Computed values

SrMgSn [Pnma]
functional: r²SCAN
theoretical band gap: 0.00 eV

cubic SrCu₃Mn₄O₁₂ [Im3̄]
functional: r²SCAN+U
density: 6.01 g/cm³
energy above competing phases: 12 meV/atom

rhombohedral KNiAsO₄ [R3̄]
functional: r²SCAN+U
remark: without scattering by spins
lattice thermal conductivity along a at 300 K by the Boltzmann equation in r2SCAN+U: 6.17 W/(m K)
lattice thermal conductivity along b at 300 K by the Boltzmann equation in r2SCAN+U: 6.17 W/(m K)
lattice thermal conductivity along c at 300 K by the Boltzmann equation in r2SCAN+U: 2.77 W/(m K)
lattice thermal conductivity in its best direction at 300 K by the Boltzmann equation in r2SCAN+U: 6.17 W/(m K)
mean lattice thermal conductivity with one isotope of each element at 300 K by the Boltzmann equation in r2SCAN+U: 5.06 W/(m K)

monoclinic HgTe₂O₂F₁₀ [C2/c]
functional: r²SCAN+rVV10
volume: 14.8 Å³/atom
lab value: volume = 15.53 Å³/atom (100 K, diffraction)

calcite-type AlBO3 [R-3c]
functional: Boltzmann equation in the hybrid HSE06
share of the lattice thermal conductivity that is tunnelling between modes at 300 K by the Boltzmann equation in HSE06: 1.09 %
ratio of the best direction's lattice thermal conductivity to the worst's at 300 K by the Boltzmann equation in HSE06: 1.06
lattice thermal conductivity in its worst direction at 300 K by the Boltzmann equation in HSE06: 40.64 W/(m K)
mean width of the phonons, as a share of their frequency, in HSE06 at 300 K: 0.6 %
mean lattice thermal conductivity at 300 K by the Boltzmann equation in HSE06: 42.19 W/(m K)

orthorhombic Cd₄Ge₂O₇(O₃) [Imm2]
functional: r²SCAN
formation energy: -1.21 eV/atom

ZnAlAsS [Pmn21]
functional: r²SCANh
remark: without LO-TO splitting
highest zone-center phonon: 415 cm-1

orthorhombic YAlSe₃ [Cmcm]
functional: r²SCAN+rVV10
volume: 25.0 Å³/atom

tetragonal Ba₂AgInO₄ [P4/mbm]
functional: HSE
theoretical least direct gap: 2.56 eV

Cu2CdSiTe2Se2 [Fmm2]
functional: r²SCAN+rVV10
volume: 24.8 Å³/atom

tetragonal Ag₂AlBS₄ [I4̄]
functional: DD-r²SCANH with spin-orbit coupling
excess of the least direct gap over the band gap by DD-r2SCANH: 0.18 eV

(101̄7) zeta-Ta₄C₃ surface [R3̄m]
functional: r²SCAN
work function: 3.85 eV

trigonal Sr₃NiOs₂O₉ [P3̄m1]
functional: Meep, on r²SCAN with the gap of HSE06
wire-grid extinction ratio at 193 nm: 27.1 dB
wire-grid transmittance at 193 nm: 32 %

Ca2RuO4 [P21/c], u: 5.2, double counting: following, bands: r2scan, kelvin: 600
functional: r²SCAN+DMFT at 600 K with U = 5.2 eV, paramagnetic, with an assumed rate for phonons
paramagnet's resistivity at 600 K by DMFT: 411 μΩ cm

(102) tetragonal In₄AsP₃ surface [I4̄2m]
functional: r²SCAN+rVV10
ionization potential: 5.33 eV

CeHf3O8 [P1]
functional: r²SCAN
lattice thermal conductivity in r2SCAN at 300 K in the best direction: 5.55 W/(m K)

monoclinic HgCd₂Se₃ [Cc], temperature: 300, mass of: Hg, mass: 112.4
functional: Boltzmann equation in r²SCAN+rVV10, with Hg's mass set to 112.4
mean lattice thermal conductivity at 300 K by the Boltzmann equation in r2SCAN, with one element's mass changed: 1.15 W/(m K)
lattice thermal conductivity in its best direction at 300 K by the Boltzmann equation in r2SCAN, with one element's mass changed: 1.23 W/(m K)
lattice thermal conductivity in its worst direction at 300 K by the Boltzmann equation in r2SCAN, with one element's mass changed: 1.08 W/(m K)
ratio of the best direction's lattice thermal conductivity to the worst's at 300 K by the Boltzmann equation in r2SCAN, with one element's mass changed: 1.14
mean lattice thermal conductivity with one isotope of each element at 300 K by the Boltzmann equation in r2SCAN, with one element's mass changed: 1.15 W/(m K)
mean width of the phonons, as a share of their frequency, at 300 K by the Boltzmann equation in r2SCAN, with one element's mass changed: 5.42 %

hexagonal InAlS₃ [P6₁]
functional: DD-r²SCANH with spin-orbit coupling
excess of the least direct gap over the band gap by DD-r2SCANH: 0.13 eV

rhombohedral Ga₃Te [R3̄m]
functional: r²SCAN+rVV10
magnetic moment: 0.00 μB/atom

hexagonal RbC₆ [P6₃/mmc]
functional: r²SCAN
depth of absorption at 30.4 nm by TDDFT: 32.3 nm
depth of absorption at 58.4 nm by TDDFT: 6.4 nm
reflectance at 30.4 nm by TDDFT: 1.11 %
reflectance at 58.4 nm by TDDFT: 13.0 %

Cd2SiS4 [I-4], temperature: 600, bands: hse06, carriers: holes, doping: 19
functional: perturbation theory (r²SCAN)
electronic permittivity, as AMSET was given it: 5.4

(001) monoclinic InNb₃O₉ surface [P2₁]
functional: GGA-PBEsol
surface energy: 0.88 J/m2

V6RhCu [Pm-3]
functional: r²SCAN with the coupling to phonons
Sommerfeld coefficient γ in r2SCAN: 26.78 mJ/(mol K²)

triclinic Ni₇PdSn₈ [P1̄]
functional: r²SCAN
volume: 17.4 Å³/atom

tetragonal Ag₂CuAsTe₄ [I4̄]
functional: r²SCAN
remark: only rough, in a semimetal
ratio of the second-greatest to the greatest of the three principal plasma energies: 1

rhombohedral Rb₂Sn(OH)₆ [R3̄]
functional: r²SCAN+rVV10
bulk modulus: 37 GPa

rhombohedral Mg₃TeO₆ [R3̄], temperature: 300
functional: Boltzmann equation in PET-MAD, on a structure that the potential relaxed and DFT didn't
share of the lattice thermal conductivity that is tunnelling between modes at 300 K by the Boltzmann equation in a learned potential: 7.87 %
share of the heat-carrying phonons' scattering that is by four-phonon collisions at 300 K by the Boltzmann equation in a learned potential: 5.7 %
free path beyond which half of the heat is carried at 300 K by the Boltzmann equation in a learned potential: 36.0 nm
lattice thermal conductivity along a at 300 K by the Boltzmann equation in a learned potential: 8.04 W/(m K)
lattice thermal conductivity along b at 300 K by the Boltzmann equation in a learned potential: 8.04 W/(m K)
lattice thermal conductivity along c at 300 K by the Boltzmann equation in a learned potential: 7.17 W/(m K)

orthorhombic Ru₃IrO₈ [Immm]
functional: r²SCAN
density: 8.22 g/cm³
energy above competing phases: 0 meV/atom
cohesive energy: 5.20 eV/atom
states at Fermi level: 0.39 per eV per atom

orthorhombic VMnGa₅ [Cmmm]
functional: PBEsol, at 300 K with vibrations
volume at 300 K with vibrations by PBEsol: 14.72 Å³ per atom

monoclinic CdSn₃Nb₂O₉ [Cm]
functional: HSE06, on the structure from r²SCAN
electronic permittivity in HSE06: 4.91

monoclinic Ba₄BiInO₈ [C2/m]
functional: HSE
theoretical least direct gap: 3.12 eV
density: 6.92 g/cm³
energy above competing phases: -55 meV/atom

orthorhombic CoCrO₄ [Cmcm]
functional: Boltzmann equation in the hybrid HSE06
remark: without scattering by spins
ratio of the best direction's lattice thermal conductivity to the worst's at 300 K by the Boltzmann equation in HSE06: 1.58
lattice thermal conductivity in its worst direction at 300 K by the Boltzmann equation in HSE06: 5.12 W/(m K)
mean lattice thermal conductivity in HSE06 at 300 K: 6.33 W/(m K)